Calculated properties

Formula; Symmetry; System; Functional; Remark; Result; observed
intermetallic Y2Ir2In; Immm; -1.5% (100) biaxial strain; HSE; without LO-TO splitting; ω_max(Γ) 196 cm⁻¹; -
intermetallic SrLaAuGa; F-43m; -; SCAN; -; "density of states N(E) averaged over approximately EF ± 0.2 eV 0.658 states/eV per atom; average Fermi velocity 5.048 10⁵ m/s"; -
strontium lead selenide Sr3PbSe4; P4/mmm; -; DFT-LDA; -; theoretical direct gap Eg,dir 1.179 eV; -
intermetallic MgYAuGa; F-43m; uniaxial [110] strain of +2%; r²SCAN; -; "strain energy Es 2.299 meV/atom; σ (uniaxial, tension positive) 1.724 GPa"; -
HfSnS2Te2; P-3m1; -; DFT-LDA; -; V/N 24 Å³ per atom; -
BaMgTeSe; Pm; -; r²SCAN; -; "average nearest-neighbor distance around Te (CN = 3) 2.989 Å; average nearest-neighbor distance around Se (CN = 3) 2.911 Å"; -
intermetallic IrIn6; P4/mmm; +3% (110) biaxial strain, out-of-plane dimension fixed; HSE; -; "density of states N(E) averaged over approximately EF ± 0.2 eV 0.433 states/eV per atom; strain energy Es 14.86 meV/atom; half-trace of the in-plane stress tensor (compression negative) 2.897 GPa"; -
LiLuTe2; P3m1; -; r²SCAN; -; theoretical direct gap Eg,dir 2.702 eV; -
tantalum nickel phosphide TaNiP; P-6m2; -; PET-OMat-S (machine-learned potential); -; E_f -0.7 eV atom⁻¹; -
lanthanum rhodium germanide La2Rh3Ge; R-3m; -; HSE; doubtful: it includes the strain energy of another functional's geometry; E_f -1.0 eV atom⁻¹; -
ThOHI; R-3m; -; rVV10; -; lowest zone-centre optic mode frequency (negative when imaginary) 47.64 cm⁻¹; -
barium calcium tin telluride BaCaSn2Te4; P2/m; -; GGA-PBEsol; -; E_f -0.9 eV atom⁻¹; -
mercury hafnium iodide HgHfI6; R-3; -; rMGGAC; -; electron effective mass m* 0.85 m_e; -
molybdenum(IV) selenide; R-3m; -; BEEF-vdW; -; V/N 21 Å³ per atom; -
ordered GaP0.8Sb0.2; I-4m2; with the lattice vectors of In5P4Sb; HISS; -; theoretical direct gap Eg,dir 0.275 eV; -
mercury zirconium fluoride HgZrF6; R-3; -; GGA-PBEsol; doubtful: the cell is unstable against strain in DFT; "shear modulus (VRH average) 7.25 GPa; VRH Young's modulus 15.05 GPa; stiffness matrix element C11 14.25 GPa; stiffness matrix element C12 -5.61 GPa; stiffness matrix element C13 5.52 GPa; stiffness matrix element C33 20.30 GPa"; -
lithium calcium arsenide LiCaAs; P-6m2; -; PET-OMat-S (machine-learned potential); -; E_f -0.9 eV atom⁻¹; -
germanium(IV) oxide; I-4m2; -; GGA-PBEsol; -; "lowest zone-centre optic mode frequency (negative when imaginary) 15.50 cm⁻¹; average ε∞ 2.685; polarization-averaged long-wavelength refractive index 1.639; optical birefringence (extraordinary minus ordinary) -0.005"; "GeO2 (P42/mnm): electronic permittivity 4.1 (in the basal plane); GeO2 (amorphous): refractive index 1.608 (at 589 nm, 293 K); GeO2 (hexagonal, P3121): size of the birefringence 0.04"
CaZnSi2N4; I-4; -; evGW@r2SCAN; -; theoretical Eg 4.7 eV; -
magnesium nickel antimonide MgNi4Sb; F-43m; -; GGA-PBEsol; without LO-TO splitting; ω_max(Γ) 357 cm⁻¹; -
vanadium nickel silicide V2NiSi; P4/mmm; -; SevenNet-l3i5 (machine-learned potential); -; V/N 12 Å³ per atom; -
hafnium zirconium titanium nitride Hf2ZrTi3N6; C2/m; external pressure of 3 GPa; r²SCAN; -; theoretical Eg 0.0 eV; -
ordered Ga0.25Al0.75N; P-43m; +0.75% (111) biaxial strain; r²SCAN; -; "strain energy Es 1.729 meV/atom; half-trace of the in-plane stress tensor (compression negative) 3.696 GPa"; -
Ir10NiAg; I4/mmm; -; r²SCAN; -; V/N 14 Å³ per atom; -